According to HSE06+D3(BJ), Br substituting for O in HHgOF (P212121) (1 in 8) (remark: doubtful: it includes the strain energy of another functional's geometry) has a ΔE_sub of 1.92 eV. According to HISS, a neutral N interstitial in Nb2MoRu (Fm-3m) (32-atom cell) has a density of electronic states g(E) within roughly 0.4 eV on either side of the Fermi level of 0.226 states/eV per atom. At the DFT (PBEsol) level, a neutral missing Ga atom (site 3 of 3) in Ga3BAs4 (P1, no. 1) (32-atom supercell, referenced to the pure elements) shows an energy of formation of 2.49 eV. At the DFT (PBEsol) level, the (100) surface plane of Sc5AsSe5 (C2/m, no. 12) (11.4 Å thick) shows a density of electronic states g(E) within roughly 0.2 eV on either side of the Fermi level of 0.513 states/eV per atom. According to DFT (r2SCAN), BiCu3S4 (P-43m, no. 215) has a volume per atom of 20.2 Å3/atom. According to r2SCAN+rVV10, a neutral missing S atom (site 1 of 4) in MoWTi2S8 (Imm2, no. 44) (24-atom supercell, referenced to the pure elements) (remark: doubtful: it includes the strain energy of another functional's geometry) has an energy of formation of 3.68 eV. According to DFT (r2SCAN), a neutral Ge vacancy (site 1 of 4) in Sn3Ge4S3Te4 (Cm) (42-atom cell, from the pure elements) has an energy of formation of 0.07 eV. According to hybrid DFT (HSE06), Mg2HgCdSSe3 (Cm, no. 8) has an average distance from Cd to its 4 nearest neighbors of 2.618 Å and an average distance from Hg to its 4 nearest neighbors of 2.632 Å. According to optB88-vdW, CoHf3Ge2 (Pnma, no. 62) has a density of electronic states g(E) within roughly 0.4 eV on either side of the Fermi level of 0.643 states/eV per atom. According to DFT (PBEsol), Ga5P4Sb (Cm, no. 8) has a softest optical mode frequency at q = 0 (negative if unstable) of 55.76 cm⁻¹. At the SCAN+rVV10 level, the (11-20) surface plane of Ba2Li2PSb (P-6m2, no. 187) (4.7 Å thick) shows a valence band maximum below the vacuum level of 2.79 eV. At the HSE03 level, a Sn dopant on an Al site in AlY2Mg (P4/mmm, no. 123) (sublattice concentration 1/8) shows a density of electronic states g(E) within roughly 0.4 eV on either side of the Fermi level of 0.572 states/eV per atom. At the MGGAC level, the (110) surface plane of D03 WTa3 (9.2 Å thick) shows a vacuum work function of 4.96 eV. At the hybrid DFT (HSE06) level, the (100) surface of Cd5Se4Te (I-4) (9.7 Å film) shows a theoretical electronic band gap of 1.75 eV. Experimentally, CdSe0.8Te0.2 (alloy, P63mc) has a band gap of 1.56 eV (film, optical absorption). According to hybrid DFT (HSE06), an As dopant on a P site (6-fold site) in Co5LaP3 (Cmcm, no. 63) (sublattice concentration 1/12) has a ΔE_sub of 0.70 eV. According to EV93, NaKTeBr6 (P312, no. 149) (remark: doubtful) has a hole conductivity effective mass (directional harmonic mean) of 4.075 m_0. According to hybrid DFT (HSE06), the (100) surface of Mg4AgCu (I422) (13.0 Å film) (remark: doubtful: it includes the strain energy of another functional's geometry) has an E_surf of 0.99 J/m2. According to DFT (r2SCAN), Ag8Y3 (C2/m, no. 12) has a volume per atom of 20.4 Å3/atom. According to DFT (PBEsol), Cu2ZnGeTe3Se (Cm) has a formation energy from the elements of -0.19 eV/atom. At the vdW-DF3-opt1 level, Ca2CuAu (Cmmm) shows a density of electronic states g(E) within roughly 0.4 eV on either side of the Fermi level of 0.635 states/eV per atom. At the DFT (r2SCAN) level, a neutral missing S atom (site 4 of 4) in Hg3BeS4 (Cm, no. 8) (32-atom supercell, referenced to the pure elements) shows an energy of formation of 0.80 eV. According to r2SCAN+SOC, a neutral missing Si atom (8-fold site) in Zn4AuCa2Si3 (P-4m2, no. 115) (30-atom supercell, referenced to the pure elements) (remark: doubtful: it includes the strain energy of another functional's geometry) has an energy of formation of 1.21 eV. At the DFT (r2SCAN) level, a Ti dopant on a Nb site in Rh2NbTa5 (P-4m2, no. 115) (sublattice concentration 1/4) shows a cell length a of 5.144 Å, a lattice parameter c of 5.112 Å, an average distance from the dopant site to its 14 nearest neighbors of 2.976 Å and a per-atom volume change ΔV/V_0 of -0.361 %. At the SG4 level, Si substituting for Al in TiCu6Al (Pmm2) (1 in 4) shows a density of electronic states g(E) within roughly 0.4 eV on either side of the Fermi level of 0.473 states/eV per atom. At the MS1 level, the (100) surface plane of Ag2SrSbAs (P4/nmm, no. 129) (11.5 Å thick) shows a density of electronic states g(E) within roughly 0.2 eV on either side of the Fermi level of 0.449 states/eV per atom. At the r2SCAN+rVV10 level, Ni2PtF8 (C2/m) (remark: not the ground state) shows a total magnetic moment per atom of 0.36 μ_B/atom. According to PBEsol+SOC, a Ru dopant on a Pt site in 1T-PtS2 (sublattice concentration 1/9) (remark: doubtful) has a net magnetic moment of the simulation cell (spin only) of 0.316 Bohr magnetons, a maximum spin magnetic moment on a single atom of 0.120 Bohr magnetons and a maximum on-site orbital magnetic moment (absolute value) of 0.017 Bohr magnetons. According to hybrid DFT (HSE06), Cs2SrMnBr6 (P-3m1) has a theoretical electronic band gap of 4.50 eV. According to DFT (r2SCAN), an Au dopant on an Ag site (next to 2 Ag, 4 Cu, 2 In and 3 Sn) in Sn2InCu2Ag3 (Pm, no. 6) (sublattice concentration 1/12) has a ΔE_sub of -0.50 eV. At the DFT (r2SCAN) level, the (010) surface plane of BiCu3Se4 (Pmn21, no. 31) (13.7 Å thick) shows a theoretical electronic band gap of 0.00 eV. According to HLE17, the (001) surface plane of KCl2 (C2/m, no. 12) (8.8 Å thick) has a theoretical lowest direct band-gap energy E_dir of 3.059 eV. At the HSE06+D3(BJ) level, a nanosheet of ZnSnSe2 (P63mc, no. 186) (2 ML) shows a theoretical lowest direct band-gap energy E_dir of 1.436 eV.